A (11-21) slab of Na2Pt [P6/mmm, no. 191] (another cut) was studied in PBE, where its specific surface energy equals 0.46 J m⁻².

Within the study of a defect (r2SCAN, against HSE06's band edges), interstitial H (H_i) in Li3Bi5I12 [R3, no. 146] is found to have a mid-gap defect formation energy in the most favourable chemical-potential limit of 1.81 eV.

Within r2SCAN+rVV10, a (100) slab of CsPt4P3 [P4/mmm, no. 123] is found to have an E_vac − EF of 4.68 eV.

Within r2SCAN+rVV10 with independent particles and HSE06's gap, at long wavelengths, OsSi4P4 [P1, no. 1] (gap: HSE06, wavelength: 589, thickness: 500) is found to have an index of refraction n(λ → ∞) at the independent-particle level of 3.48 and a long-wavelength birefringence in the independent-particle approximation of 0.092.

A (010) slab of ScNiAl2 [Cmcm, no. 63] was studied in RPBE, where its E_ads(N) from RPBE equals -1.66 eV.

Within RPBE against the same structure, Ba2Pd2Sn [C2/c] (compare: structure) is found to have a ΔE (RPBE) relative to the lower-lying structure in the trial report of 38 meV/atom.

P/CN-modified Ge(111) (θ_P = 2/3, θ_CN = 1/3) was studied in PBEsol (remark: counted from the hydrogen-terminated face), where its surface stress change Δτ equals 3.00 N/m.

Al2O3: α-Al2O3 with 1 O and 4 H added, in charge state +2, structure 4dca7e was studied in r2SCAN, where its ΔE vs. initial structure equals -2.40 eV.

Within r2SCAN, Zr2AlC [C2/m, no. 12] is found to have an average volume per atom of 17.4 Å³ per atom.

Within VASP (PBE), 10 µm of 2H-SiC, doped to 5e16 cm⁻³ is found to have a reverse breakdown voltage of 223 V, an E-field for an electron avalanche coefficient of 10⁴ cm⁻¹ of 1.77 MV/cm, an electron drift velocity at breakdown of 1.10 10⁷ cm/s and an Eth for impact ionization by holes of 3.66 eV.

Ba2CuO4 [I4/mmm, no. 139] was studied in r2SCAN, where its net spin moment equals 0.00 μ_B/atom.

Within rev-vdW-DF2, CaPb2O2Br2 [C2/m, no. 12] is found to have a net spin moment of 0.00 μ_B/atom.

Within r2SCAN, AcS [Fm-3m, no. 225] is found to have a net spin moment of 0.00 μ_B/atom.

Within vdW-DF3-opt2, Bi(IO3)2Br [C2, no. 5] is found to have an average volume per atom of 18.6 Å³ per atom.

a MoS2–WS2 alloy (5% WS2) with niobium and oxygen doping levels of 10^20.6 and 10^16.3 cm⁻³, respectively, grown at 1100 °C (anion share 0, hydrogen pressure 10^−4 bar) and post-annealed at 675 °C was studied in our DFT code (r2SCAN) (remark: hydrogen from H2 or its compound with the anion, whichever gives it the lower chemical potential; in holes, at the solubility limit), where its log10 of the doping limit in cm⁻³ equals 20.29.

Within r2SCAN+rVV10, a (301) slab of GeAs [I4mm, no. 107] is found to have a specific surface energy of 0.60 J m⁻².

Within HSE06 momentum matrix elements and transition energies, the C point defect in the Al13Ga23N36 host is found to have a radiative Cn of 0.527 10⁻¹³ cm³/s.

NdNiRuSb2 [P4/nmm, no. 129] was studied in r2SCAN, where its calculated density equals 8.95 g/cm3, its ΔE vs. competing phases equals 28 meV/atom and its DOS at EF equals 0.50 per eV per atom.

Within r2SCAN, full-Heusler LuPd2Sn is found to have a calculated density of 11.36 g/cm3, a ΔE vs. competing phases of -42 meV/atom, a cohesive energy (E_coh) of 4.84 eV per atom and a DOS at EF of 0.40 per eV per atom.

Within HSE06, GaAlSb2 [P-4m2, no. 115] is found to have a calculated band gap of 1.10 eV.

Within HSE06, cubic CdO2 [Pa-3, no. 205] is found to have a bandgap calculated with the HSE06 hybrid functional of 3.20 eV.

CsLaRh4As4 [P4/mmm, no. 123] was studied in PBEsol, where its calculated density equals 7.83 g/cm3 and its DOS at EF equals 0.51 per eV per atom.

Within r2SCAN+rVV10, La4Sn3Sb8 [C2/m, no. 12] is found to have a calculated band gap of 0.00 eV.

Within r2SCAN, CoPtGa3 [P3m1, no. 156] is found to have a net spin moment of 0.00 μ_B/atom.

A (010) slab of TlBiO2 [C2/c, no. 15] was studied in r2SCAN+rVV10, where its ionization potential (semilocal DFT) equals 4.55 eV and its χ (semilocal DFT) equals 3.19 eV.

A (010) slab of Pb2Ti7SnO20 [Cmm2, no. 35] was studied in band alignment in G0W0 (on r2SCAN's bands), where its E_vac − E_VBM at the G0W0 level equals 8.13 eV and its EA (G0W0, most stable surface) equals 5.70 eV.

LiReAl [P4/nmm, no. 129] was studied in r2SCAN, where its formation energy from the elements equals -0.19 eV per atom.

Within r2SCAN, LaRhGe [P213, no. 198] is found to have a formation energy from the elements of -0.96 eV per atom.

Within our DFT code (PBEsol), Si: silicon with 1 F, 3 Si and 1 H added, in charge state +2, structure 49d520 is found to have a ΔE vs. initial structure of -0.34 eV.

Li2TiMoO6 [Pnn2, no. 34] was studied in r2SCAN+rVV10, where its calculated density equals 4.13 g/cm3, its ΔE vs. competing phases equals 73 meV/atom and its cohesive energy (E_coh) equals 5.70 eV per atom.

Within r2SCAN, CuS [P-3m1, no. 164] is found to have an average volume per atom of 17.5 Å³ per atom. When CuS (P63/mmc) is measured, the volume is 17.01 Å³/atom (diffraction).

Within an optimally tuned hybrid with spin-orbit coupling, Cs2PdBr4 [P4/mmm, no. 123] is found to have a calculated band gap of 4.56 eV.